1. NaBa2O6At (Fm-3m): DSH theoretical smallest direct gap 4.470 eV
2. Ag2SbAlTe4 (C2, monoclinic): HLE16 theoretical smallest direct gap 1.400 eV
3. C14H8Se2 (P21/c, monoclinic), on the lattice of C14H8S2: evGW0@r²SCAN theoretical smallest direct gap 4.108 eV
4. InTe (indium(II) telluride) (C2/m, monoclinic): HSE06@PBE theoretical smallest direct gap 1.244 eV [observed: InTe (tetragonal TlSe-type, I4/mcm): band gap 0.4 eV (77 K, scanning tunnelling spectroscopy)]
5. LuLiO2 (P63/mmc): WC theoretical smallest direct gap 2.662 eV
6. C10H6S2 (P-1, triclinic): HSE06+D3 theoretical smallest direct gap 3.372 eV
7. Hf2PtSe4Te2 (Cm, monoclinic): HSE12 theoretical smallest direct gap 1.229 eV
8. BC8 carbon: HSE06@PBE theoretical smallest direct gap 3.636 eV [observed: C (diamond, Fd-3m): smallest direct gap 7.4 eV (single crystal, 300 K, type IIa, optical)]
9. Ba4AsTe2I (I4/mmm, tetragonal), on the lattice of Ba4SbTe2I: GW (G0W0 from r²SCAN) theoretical smallest direct gap 1.864 eV
10. Cs5AuO2Te (P4/mmm, tetragonal), -1.5% uniaxial strain along [001]: LDA theoretical smallest direct gap 1.073 eV
11. LiC2Se2 (C2/m, monoclinic): r²SCAN0 theoretical smallest direct gap 2.342 eV
12. Sn3Ge2Si7 (P3m1, trigonal), +1% biaxial strain in the (11-20) plane: HSE06 theoretical smallest direct gap 0.623 eV
13. Y6ScInN8 (P2/m, monoclinic), +0.8% uniaxial strain along [100]: evGW0@r²SCAN theoretical smallest direct gap 1.090 eV
14. C9H3Br2NO2S (C2/c, monoclinic): rVV10 theoretical smallest direct gap 2.587 eV
15. rock salt yttrium mononitride, +1.5% uniaxial strain along [001]: GW (G0W0 from HSE06) theoretical smallest direct gap 1.620 eV [observed: unstrained YN (Fm-3m): smallest direct gap 1.45 eV (powder, optical absorption edge)]
16. cubic cadmium(II) sulfide (F-43m, cubic): GW (G0W0 from PBE) theoretical smallest direct gap 1.921 eV [observed: band gap 2.5 eV (cubic, direct)]
17. SnBi2HfO6 (R3, rhombohedral): PBEsol theoretical smallest direct gap 1.785 eV
18. Ag2HgSiOTe3 (Cm, monoclinic): HSE06 theoretical smallest direct gap 1.330 eV, m_h* (harmonic average over directions) 0.419 m₀
19. SnTeS4 (P2/m, monoclinic), +4.5% shear strain between [100] and [010]: GW (G0W0 from r²SCAN) theoretical smallest direct gap 1.805 eV
20. C8H2Cl4O4 (C2/m, monoclinic), at 4.5 GPa: GW (G0W0 from PBEsol) theoretical smallest direct gap 5.165 eV
21. W2Mo2S2Te5Se (Cm, monoclinic), +3% biaxial strain in the (001) plane: r²SCAN0 theoretical smallest direct gap 2.087 eV
22. La6UO12 (R-3, rhombohedral): HISS theoretical smallest direct gap 4.586 eV, m_h* (harmonic average over directions) 3.622 m₀
23. KBiSn2O6 (R3, rhombohedral), on the lattice of KBiTi2O6: DSH theoretical smallest direct gap 5.756 eV, optical transition energy (median) 10.90 eV
24. PbMg4S3Se2 (Imm2, orthorhombic): OFR2 theoretical smallest direct gap 1.905 eV
25. WO3 (Pm-3m), +3% shear strain between [110] and [001]: PBEsol theoretical smallest direct gap 1.502 eV [observed: unstrained WO3 (P21/c): smallest direct gap 3.5 eV (direct optical gap, photoelectrochemical)]
26. Ag2InF5 (Cmcm, orthorhombic), -1% biaxial strain in the (010) plane: LDA theoretical smallest direct gap 0.987 eV
27. MgBeZn2O4 (I-42m, tetragonal): N12-SX theoretical smallest direct gap 4.122 eV
28. Ge2Bi2Te5 (Cm, monoclinic), +0.8% biaxial strain in the (100) plane: evGW0@PBEsol theoretical smallest direct gap 0.605 eV
29. CaSn2Te3 (P-3m1), +2% biaxial strain in the (0001) plane: HSE06 theoretical smallest direct gap 0.950 eV, m_h* (harmonic average over directions) 0.161 m₀, E_strained − E_unstrained 4.960 meV atom⁻¹, average in-plane stress (tensile positive) 1.236 GPa
30. Rb2LaYO4 (P2/m, monoclinic): LDA theoretical smallest direct gap 3.032 eV
31. CsIF2 (P63/mmc, hexagonal): SOGGA11-X theoretical smallest direct gap 5.766 eV
32. SnGeO3 (Cmcm, orthorhombic): N12-SX (remark: doubtful) theoretical smallest direct gap 0.999 eV